First-principles data

ordered CdTe₀.₂₅Se₀.₇₅ [P4̄3m, #215]
functional: PBEsol
Hill-averaged Poisson ratio: 0.364
longitudinal sound velocity vl (polycrystalline): 3.472 km s⁻¹
transverse sound velocity vt of the polycrystalline aggregate: 1.606 km s⁻¹
elastic-constant Debye temperature TD: 174.0 K

Nb₅MoN₆ (niobium molybdenum nitride) [P6̄m2, #187], (0001) plane strained biaxially by -3%
functional: CHGNet 0.3.0 (machine-learned potential)
V/N: 10.5 Å^3/atom

PdCuPtSn intermetallic [F4̄3m, #216]
functional: SevenNet-l3i5 (machine-learned potential)
formation enthalpy: -0.38 eV per atom

TiMo3S8 [P-6m2]
functional: rev-vdW-DF2
V/N: 18.3 Å^3/atom

PdNiAg₂ intermetallic [Pmmm, #47], (010) plane strained biaxially by +0.8%
functional: PBEsol
total magnetic moment per atom: 0.11 μB/atom

BaSrHf2O6 [P4/mmm], -3% biaxial strain in the (001) plane
functional: r²SCAN
remark: doubtful
ΔE vs. the undeformed cell: 36.45 meV per atom

CoSnN₂ (cobalt tin nitride) [P3m1, #156]
functional: PET-OMat-S (machine-learned potential)
V/N: 13.1 Å^3/atom

GeSb (germanium antimonide) [Fm3̄m, #225]
functional: MACE-MPA-0 (machine-learned potential)
V/N: 24.6 Å^3/atom

BaSr₂Ti₃O₉ (barium strontium titanium oxide) [P3̄m1, #164]
functional: r²SCAN
average electron effective mass: 0.62 m_0

ordered Sn₀.₅Ge₀.₅S₂, two-dimensional crystal
functional: PBE
lattice parameter a: 3.569 Å
lattice constant b: 6.198 Å
mean distance to the closest neighbouring atom: 2.474 Å
distance between the outermost atomic planes: 2.909 Å
shortest center-to-vertex distance in the S coordination polyhedron: 2.445 Å
longest S–neighbour distance in the first coordination sphere: 2.576 Å

GeIn₃SbSe₇ [P3m1, #156]
functional: LDA
remark: doubtful: the gap is so narrow that the bands may be crossed or inverted
computed band gap: 0.09 eV

PbCdS₂ (lead cadmium sulfide) [P6̄m2, #187]
functional: rVV10
formation enthalpy: -0.41 eV per atom

wurtzite AlP [P63mc], +2% biaxial strain in the (0001) plane
functional: revPBE+D3(BJ)
frequency of the lowest Γ-point optical mode (negative values denote imaginary frequencies): 97.53 cm⁻¹
mean clamped-ion dielectric constant: 8.071
experimental value: unstrained AlP (F-43m): electronic permittivity = 7.54

HfTiZr2O8 [I-42m]
functional: GLLB-SC
computed direct band gap: 5.845 eV

half-Heusler titanium cobalt antimonide, under uniaxial strain of +1.2% in the [110] direction
functional: PBEsol
computed direct band gap: 1.767 eV

beta-molybdenum disilicide [P6₂22, #180]
functional: PBEsol
frequency of the lowest Γ-point optical mode (negative values denote imaginary frequencies): 192.9 cm⁻¹

hexagonal tantalum diboride, (0001) plane strained biaxially by +1.5%
functional: PBEsol
frequency of the lowest Γ-point optical mode (negative values denote imaginary frequencies): 397.8 cm⁻¹

wurtzite HgS [P63mc]
functional: BLYP
V/N: 29.0 Å^3/atom
experimental value: HgS (F-43m): volume = 25.05 Å³/atom (diffraction)

LaAs (lanthanum arsenide) [Fm3̄m, #225], lattice fixed to that of LaSb
functional: PET-OMat-S (machine-learned potential)
bulk modulus B: 29 GPa

ordered Mg₀.₂₅Zn₀.₇₅O [P3m1, #156], (0001) plane strained biaxially by +1%
functional: PW91
computed band gap: 1.26 eV
experimental value: Mg0.25Zn0.75O (alloy, wurtzite, P63mc): band gap = 3.8 eV (film, 300 K, optical absorption)

ZrAl₃ (zirconium trialuminide) [I4/mmm, #139], lattice fixed to that of TiAl₃
functional: LDA
DOS near EF (about ±0.2 eV): 0.331 states/eV per atom
average vF: 5.827 10⁵ m/s

AuCuSn₂ intermetallic [Pmma, #51]
functional: WC
DOS near EF (about ±0.2 eV): 0.365 states/eV per atom

ordered NaMnAs₀.₅Sb₀.₅ [P4mm, #99], (001) plane strained biaxially by -0.75%
functional: PET-OMat-S (machine-learned potential)
remark: doubtful: it relaxed to a cell whose proportions differ from the given one's by over 8%
ΔE vs. the undeformed cell: 0.404 meV per atom
direction-averaged in-plane stress σip (positive for tension): -0.480 GPa

Nb2CN [C2/m]
functional: PET-OMAD-S (machine-learned potential)
formation enthalpy: -0.94 eV per atom

Cd2SeTe [P3m1], +1.6% biaxial strain in the (0001) plane
functional: PBE
remark: doubtful: the gap is so narrow that the bands may be inverted
hole effective mass mh* harmonically averaged over directions: 0.110 m_0

Rb2Sr8Si3S5 [Fmm2]
functional: r²SCAN
remark: doubtful
DOS near EF (about ±0.4 eV): 0.472 states/eV per atom

MnSe (manganese(II) selenide) [R3̄m, #166], (0001) plane strained biaxially by +1%
functional: MACE-MPA-0 (machine-learned potential)
ΔE vs. the undeformed cell: 1.214 meV per atom
direction-averaged in-plane stress σip (positive for tension): 0.967 GPa

ZnNSe3 [C2/m]
functional: LDA
formation enthalpy: 0.19 eV per atom

LuCs₃F₃Br₃ [R3m, #160], P = 1 GPa
functional: PBEsol
average electron effective mass: 0.41 m_0

ScIn₂YN₄ (scandium indium yttrium nitride) [P3m1, #156], (112̄0) plane strained biaxially by -3%
functional: HSE06
computed band gap: 1.71 eV

Al₂B₃N₄P [Cm, #8]
functional: LDA
V/N: 10.7 Å^3/atom

Ba₂LaCu₃O₇ (La-123) [Pmmm, #47], under uniaxial strain of -3% in the [001] direction
functional: PBE
remark: doubtful
DOS near EF (about ±0.4 eV): 0.391 states/eV per atom